{"compound": "TaGe2", "space_group": "P6222", "system": "at 10 GPa", "experiment": "TaGe2 (P6222) at ambient pressure: volume 15.79 Å³/atom (diffraction)", "method": "TM", "remark": "doubtful: the cell isn't fully relaxed", "volume [Å³ per atom]": 15.0}